compound & space group & system & experimental value & theory & remark & result \\
\hline
SrMg2Cd2 & I4/mmm & - & - & r2SCAN meta-GGA & - & DOS within ~0.2 eV of EF 0.555 states/eV per atom; elastic constant C11 28.55 GPa; elastic constant C12 40.79 GPa; elastic constant C13 34.20 GPa; elastic constant C33 52.77 GPa; elastic constant C44 20.70 GPa \\
TiNi5Cu2 & I4/mmm & +0.8% biaxial strain in the (001) plane & - & MACE-MPA-0 (machine-learned potential) & - & strain energy per atom 0.806 meV/atom; mean biaxial stress (tension positive) 1.363 GPa \\
Pb2GeTe4 & P21/m & - & - & DFT (PBEsol) & - & DOS within ~0.4 eV of EF 0.230 states/eV per atom \\
SbGaN2 & R-3m & - & - & DFT (PBEsol) & - & atomic volume 12.2 A^3/atom \\
HfZrTaS6 & R3 & - & - & PET-OMAD-S (machine-learned potential) & doubtful: it includes the strain energy of another functional's geometry & formation enthalpy -1.41 eV per atom \\
PdZn4 & Immm & - & - & HSE06 hybrid DFT & doubtful: it relaxed to a cell whose proportions differ from the given one's by over 8% & formation enthalpy -0.31 eV per atom \\
Ca6Cr2O & Fm-3m & - & - & HSE06 hybrid DFT & not the ground state & DOS within ~0.2 eV of EF 0.560 states/eV per atom; spin polarization near EF -11.69 %; highest spin moment of any atom 4.755 μB \\
C10H6As4Se4 & Fmmm & - & - & SCAN+rVV10 & - & atomic volume 17.2 A^3/atom \\
CdClI & P21/m & - & - & DFT-LDA & doubtful: it includes the strain energy of another functional's geometry & formation enthalpy -1.05 eV per atom \\
C16H8Br8GaS4Se8 & C2/c & +0.5% uniaxial strain along [001] & unstrained C16H8Br8GaS4Se8 (C2/c): volume 19.03 Å³/atom (293 K, diffraction) & r²SCAN+D3(BJ) & - & atomic volume 18.8 A^3/atom \\
Cs3NbO2S2 & Imm2 & - & - & DSH & - & calculated energy band gap 5.51 eV \\
monoclinic CBr4 & - & P = 8 GPa & - & vdW-DF2 & - & effective mass of electrons 1.54 m_0 \\